Task: estimate the r²SCAN+D3(BJ) result for MoNbS$_3$Se (space group P3m1) (uniaxial strain ∥ [11$\bar{2}$0]: +1.5%).
Answer: volume 19 Å³/atom

Q: What does PET-OMAD-S (machine-learned potential) give for As$_5$In$_6$P (space group C222)?
A: The volume is 28 Å³/atom.

Q: What does EAM (force field) give for Cu$_4$W (space group R$\bar{3}$m)?
A: The volume is 14 Å³/atom.

Task: estimate the PBEsol result for FeGeN2 (space group P63/mmc).
Answer: volume 10 Å³/atom

Q: What does HSE06 give for Cu$_2$S$_2$Se$_2$SnZn (space group Cmm2)?
A: The volume is 22 Å³/atom.

Q: What does r²SCAN+SOC give for BiK$_2$PbSb (space group Ima2)?
A: The volume is 43 Å³/atom.

Experimentally, HfO2 (P21/c) at ambient pressure has a volume of 11.53 Å³/atom (diffraction).
Task: estimate the AM05 result for monoclinic hafnia (space group P2$_1$/c) (at 2 GPa).
Answer: volume 11 Å³/atom

Q: What does r²SCAN+D3(BJ) give for NbS$_8$Sn$_3$ (space group P$\bar{3}$m1) (at 1 GPa)?
A: The volume is 22 Å³/atom.

Q: What does PET-OMAD-S (machine-learned potential) give for AlAsC$_2$Zr$_4$ (space group P$\bar{6}$m2)?
A: The volume is 16 Å³/atom.

Task: estimate the r2SCAN result for AgAuSe$_6$Sr$_2$Y$_2$ (space group Amm2).
Answer: volume 26 Å³/atom

Q: What does PBEsol give for BiGaS3 (space group P21/m)?
A: The volume is 25 Å³/atom.

Task: estimate the PET-OMAD-S (machine-learned potential) result for ordered In$_{0.5}$Al$_{0.5}$Sb (space group Cmmm).
Answer: volume 26 Å³/atom

Experiment gives unstrained SiS2 (I-42d) a volume of 21.34 Å³/atom (diffraction).
Task: estimate the BEEF-vdW result for CdI2-type silicon disulfide (uniaxial strain ∥ [11$\bar{2}$0]: +0.5%).
Answer: volume 20 Å³/atom

Task: estimate the rVV10 result for Hf$_4$SSe$_4$Te$_3$ (space group P3m1).
Answer: volume 28 Å³/atom

Task: estimate the r2SCAN result for Br$_4$Cu$_2$KLi (space group I222).
Answer: volume 28 Å³/atom

Q: What does r2SCAN give for K$_2$Mg$_2$S$_4$Sr (space group C2/m)?
A: The volume is 27 Å³/atom.